r2SCAN+rVV10 gives orthorhombic GaIn$_2$Na in #62 an E$_f$ of -0.2 eV/atom.
r2SCAN meta-GGA predicts that a (10$\bar{1}$2) slab of hexagonal TaYN$_2$ in #194 has a work function of 3.4 eV.
r2SCAN meta-GGA predicts that trigonal Fe$_2$Ge in #164 has a maximum atomic magnetic moment μ$_{max}$ of 2.64 μB, a saturation magnetisation μ_0M_s of 1.59 T, a spin polarization ratio at the Fermi energy (absolute value) of 35 % and an E(lowest non-FM order) − E(FM) of 41 meV per magnetic atom.
r2SCAN meta-GGA predicts that orthorhombic FeMn$_2$Zr$_2$Si in #63 has a bulk modulus K of 115 GPa.
r2SCAN+rVV10 gives a (001) slab of orthorhombic WCs$_2$O$_3$ in #71 a work function of 1.6 eV.
r2SCAN+rVV10 gives Ba2ZrSi2 in Ibam a V/N of 34 A^3/atom.
r2SCAN+rVV10 predicts that C16H19 in P-1 has a magnetic moment per atom of 0.0 μB per atom.
r2SCAN meta-GGA predicts that a (101) slab of tetragonal Zn$_{12}$Y in #139 has a γ$_{surf}$ of 1.1 J/m2.
r2SCAN+rVV10 gives monoclinic BiIn$_3$Te in #11 a crystal density of 7.10 g/cc, an E$_{hull}$ (compound itself excluded from the hull) of 81 meV per atom, a cohesive energy of 2.71 eV/atom and a DOS(E$_F$) of 0.02 per eV per atom.
r2SCAN meta-GGA predicts that tetragonal Ga$_2$ZnHf in #139 has a crystal density of 9.66 g/cc, an E$_{hull}$ (compound itself excluded from the hull) of 69 meV per atom, a cohesive energy of 3.73 eV/atom and a DOS(E$_F$) of 0.26 per eV per atom.
r2SCAN meta-GGA gives Zn2SiS4 in C2 a bulk modulus K of 47 GPa.
r2SCAN+U, with HSE06's ε∞ gives monoclinic TaNiLaCaO$_6$ in #7 an ω$_{max}$(Γ) with LO–TO splitting of 780 cm^-1.
r2SCAN meta-GGA predicts that rhombohedral Be$_{12}$CON$_6$ in #148 has a crystal density of 2.67 g/cc, an E$_{hull}$ (compound itself excluded from the hull) of 274 meV per atom and a cohesive energy of 5.22 eV/atom.
r2SCAN meta-GGA gives tetragonal Ac$_2$LaBa$_2$AsS$_4$ in #139 an E$_f$ of -2.3 eV/atom.
r2SCAN+rVV10 predicts that a (110) slab of monoclinic Ba$_5$Ge$_2$N$_6$ in #12 (remark: perhaps lowered by a distortion) has a γ$_{surf}$ of 0.7 J/m2.
HSE06 hybrid DFT predicts that β-AlGaO$_3$ has a computed direct band gap of 5.20 eV and a computed band gap with SOC of 5.14 eV. Experimentally, AlGaO3 (alloy, R-3c) has a band gap of 6.45 eV (film, XPS energy-loss onset).
r2SCAN meta-GGA predicts that DyPdSb in F-43m (elements: metals) (remark: another defect is cheaper) has a lowest antisite pair formation energy of 6.85 eV.
r2SCAN meta-GGA gives tetragonal SnMg$_7$ScY in #123 a G-modulus of 21 GPa and an E-modulus of 55 GPa.
DFT-LDA predicts that the (10-11) surface of LaNi5 in P6/mmm has a γ$_{surf}$ of 2.3 J/m2.
r2SCAN meta-GGA gives monoclinic MoNb$_2$O$_8$ in #8 a G-modulus of 58 GPa and an E-modulus of 152 GPa.
r2SCAN+rVV10 predicts that a (110) slab of orthorhombic GaNaSe$_2$ in #33 (remark: perhaps lowered by a distortion) has a γ$_{surf}$ of 0.4 J/m2.
r2SCAN+rVV10 predicts that orthorhombic PtSr$_4$ in #64 has a bulk modulus K of 17 GPa.
r2SCAN+rVV10 predicts that rhombohedral Co$_3$CsGe$_4$ in #166 has a V/N of 23 A^3/atom.
the study of adsorption in HSE06 (starting from r2SCAN's structures) gives a (10$\bar{1}$0) slab of hexagonal Ga$_3$Pd$_2$La in #191 a HSE06-calculated hydrogen adsorption energy ΔE_H of -0.48 eV, a ΔE$_{ads}$(CO) at the HSE06 level of -0.71 eV and a ΔE$_{ads}$(H) − ΔE$_{ads}$(CO) (HSE06) of 0.23 eV.